When TaNbCr4 (F-43m) is calculated with optB88-vdW, the electronic DOS in a window of about ±0.4 eV centered on the Fermi energy is 1.137 states/eV per atom.
When orthorhombic HfTaNbC3 (Imm2) is calculated with DFT (PBE), the electronic DOS in a window of about ±0.2 eV centered on the Fermi energy is 0.289 states/eV per atom.
We ran rev-vdW-DF2 on a two-dimensional structure of Janus PtSSe (P3m1) (layer count 4) (remark: doubtful) and found that its electron affinity χ is 5.89 eV.
When the (10-11) surface plane of rhombohedral Al2S3 (R-3c) (7.5 Å slab) is calculated with PBE+D3, the γ_surf is 0.37 J/m^2.
When β-Si3N4 (P63/m) is calculated with DFT (r2SCAN) (remark: doubtful: it includes the strain energy of another functional's geometry), the ΔE_f is -1.33 eV atom⁻¹. Experimentally, it has a formation enthalpy of -828 kJ/mol (powder, 298.15 K, fluorine combustion calorimetry).
When the (0 1 0) surface plane of orthorhombic HfTiVN3 (Imm2) (6.5 Å slab) is calculated with DFT (PBE), the γ_surf is 1.26 J/m^2.
When the (001) surface of HfTiSi (Cmcm) (10.7 Å film) is calculated with DFT (PBE) (remark: doubtful: it includes the strain energy of another functional's geometry), the γ_surf is 1.50 J/m^2.
We ran PBE+D4 on the (0 0 1) surface plane of tetragonal InGaBi2 (P-4m2) (19.0 Å slab) (remark: doubtful: the k-mesh, or the interpolation on it, may be too coarse) and found that its workfunction is 4.30 eV.
When the neutral V(Fe) defect (6-fold site) in cubic Fe5ZnO8 (F-43m) (28-atom simulation cell, with respect to the elemental phases) is calculated with DFT (PBEsol) (remark: doubtful), the defect formation energy is 1.73 eV.
We ran DFT (PBEsol) on the neutral Ga(i) defect in tetragonal InGa4N5 (I-4) (30-atom simulation cell, with respect to the elemental phases) and found that its defect formation energy is 6.91 eV.
We ran DFT (PBEsol) on Fe2PdPtNi4 (Pmm2) and found that its cell length a is 3.610 Å, its cell parameter along the b axis is 3.644 Å, its c is 7.224 Å, its mass per unit volume is 11.32 g/cm3, its mean distance to the closest neighbouring atom is 2.502 Å and its mean interatomic distance between palladium and its 12 nearest neighbouring atoms is 2.595 Å.
When the (0 0 1) surface plane of orthorhombic PdSn4 (Ccce) (9.8 Å slab) is calculated with DFT (LDA) (remark: doubtful), the electronic DOS in a window of about ±0.2 eV centered on the Fermi energy is 0.585 states/eV per atom.
When rhombohedral Ge2Si5 (R3m) is calculated with PBE+rVV10L, the calculated largest energy gap near the Fermi level is 0.379 eV and the calculated HOMO-LUMO energy gap ΔE_HL is 0.379 eV.
When Hg5Se2Te3 (Imm2) is calculated with DFT (PBE) (remark: without LO-TO splitting), the highest optical phonon frequency at Γ is 156 cm⁻¹.
When L12 Pt3Zn is calculated with DFT (LDA), the cell length a is 3.844 Å, the mass per unit volume is 19.02 g/cm3, the mean distance to the closest neighbouring atom is 2.718 Å and the min. internuclear distance is 2.718 Å. As measured, it has a = 3.893 Å (AuCu3 I type (L1_2)).
When orthorhombic Sr4PdPb (Pmn21) is calculated with PET-OMAD-S (machine-learned potential), the ΔE_f is -0.44 eV atom⁻¹.
When a two-dimensional structure of trigonal NbBiCl (P3m1) (layer count 3) is calculated with rev-vdW-DF2, the mean distance to the closest neighbouring atom is 2.708 Å, the out-of-plane distance between the outermost atoms is 19.50 Å and the mean layer spacing is 7.691 Å.
We ran rev-vdW-DF2 on orthorhombic GeSe and found that its calculated bandgap is 0.65 eV. Measurements on it find a band gap of 1.2 eV (optical).
We ran hybrid DFT (HSE06) on the (1 1 0) surface plane of tetragonal PdF4 (I41md) (9.3 Å slab) and found that its ionization potential is 10.27 eV.
We ran optB88-vdW on the S(Se) defect (site 2 of 4) in hexagonal NbW3Se8 (P-6m2) (site fraction 1/24) (remark: doubtful: it includes the strain energy of another functional's geometry) and found that its energy of substitution is -0.70 eV.
We ran SCAN on the (11-20) surface plane of hexagonal CsVBr3 (P63/mmc) (7.5 Å slab) (remark: not the ground state) and found that its ionization potential is 3.86 eV.
When a neutral P interstitial in GaP (R-3m) (28-atom cell) is calculated with r²SCAN+D3(BJ), the calculated HOMO-LUMO energy gap ΔE_HL is 0.000 eV.
We ran DFT (PBEsol) on a neutral P interstitial in Na2PS3 (C2/m) (36-atom cell) and found that its displacement d_max of the most displaced host atom is 0.159 Å.
We ran DFT (LDA) on the (1 1 0) surface plane of cubic MnZn (Pm-3m) (4.2 Å slab) (remark: doubtful: it includes the strain energy of another functional's geometry) and found that its γ_surf is 2.07 J/m^2.
When the neutral V(Ti) defect in CsCl-type TiRu (in the titanium-rich limit, using a cell of 32 atoms) is calculated with DFT (r2SCAN), the defect formation energy is 4.17 eV.
When In2Ga4N3As3 (P3m1) is calculated with MACE-MPA-0 (machine-learned potential), the ΔE_f is -0.06 eV atom⁻¹.
We ran DFT (LDA) on the (0 0 1) surface plane of monoclinic GeSiO4 (P21/c) (7.0 Å slab) and found that its calculated bandgap is 3.01 eV.
We ran r²SCAN+rVV10 on the (1 0 0) surface plane of tetragonal BaCuRuAs2 (I-4m2) (6.2 Å slab) and found that its calculated bandgap is 0.00 eV.
When rhombohedral AgLi (R-3m) is calculated with DFT (LDA), the electronic DOS in a window of about ±0.4 eV centered on the Fermi energy is 0.279 states/eV per atom.
When orthorhombic Sn3Si5 (Amm2) is calculated with DFT (r2SCAN), the ΔE_f is 0.16 eV atom⁻¹.
When the (11-20) surface plane of rhombohedral ZrTiN2 (R-3m) (6.2 Å slab) is calculated with DFT (LDA) (remark: doubtful), the electronic DOS in a window of about ±0.2 eV centered on the Fermi energy is 0.506 states/eV per atom.
When trigonal Ca6As3BrCl2 (P31m) is calculated with DFT (PBEsol), the CBM effective mass is 0.30 m₀.